[r2SCAN+D3(BJ)-ATM] HfNbTi2O8 in Cmm2, orthorhombic, +3% shear strain between [100] and [001] (remark: doubtful): D(E) averaged from about 0.4 eV below to about 0.4 eV above EF = 0.295 states/eV per atom, spin polarization near EF = 70.37 %
[PET-OMat-S+D3(BJ) (machine-learned potential)] 1T-HfS2 in P-3m1, +2% biaxial strain in the (0001) plane: volume per atom = 22.2 Å3/atom
[GGA-PBEsol] InAlP2 in P-4m2, +2% biaxial strain in the (001) plane: E_strained − E_unstrained = 5.672 meV/atom, direction-averaged in-plane stress σip (positive for tension) = 1.971 GPa
[GGA-PBEsol] ordered Sn0.5Si0.5O2 in P2_1, monoclinic: E_form = -2.11 eV atom⁻¹
[GGA-PBEsol] Ag3Co3Sn2 in Pm, monoclinic: ρ = 10.09 g/cc, mean nearest-neighbor separation = 2.649 Å, unit-cell parameter a = 5.067 Å, b lattice parameter = 4.398 Å, lattice parameter c = 5.453 Å, interaxial angle β in the conventional cell = 92.37 degrees
[LDA] Ni3Sn4 in C2/m, -3% biaxial strain in the (100) plane: volume per atom = 16.6 Å3/atom [experiment: unstrained Ni3Sn4 (C2/m): volume 17.86 Å³/atom (diffraction)]
[r2SCAN+rVV10] VWN2Se2 in P4/mmm, tetragonal, +1.5% biaxial strain in the (001) plane: max. atomic spin moment ms = 1.488 Bohr magnetons
[WC] Li2TaNbO6 in C2, monoclinic: theoretical minimum direct band gap = 3.791 eV
[MACE-MPA-0+D3(BJ) (machine-learned potential)] ordered InP0.125As0.875 in I-42m, tetragonal, at 2 GPa: volume per atom = 27.5 Å3/atom
[r2SCAN+rVV10] NbWS4 in Cm, monoclinic, +2.4% biaxial strain in the (100) plane, other dimensions held: D(E) averaged from about 0.2 eV below to about 0.2 eV above EF = 0.388 states/eV per atom
[GGA-PBEsol] Lu2Si2O7 in Fd-3m, on the lattice of Lu2Ti2O7: total (electronic + ionic) dielectric constant = 61.3
[GGA-PBEsol] SrRh2 in Fd-3m, cubic: unit-cell parameter a = 7.627 Å, ρ = 8.787 g/cc, mean nearest-neighbor separation = 2.852 Å [experiment: a = 7.706 Å (C15), density 8.605 g/cm³ (Cu2Mg type (C15))]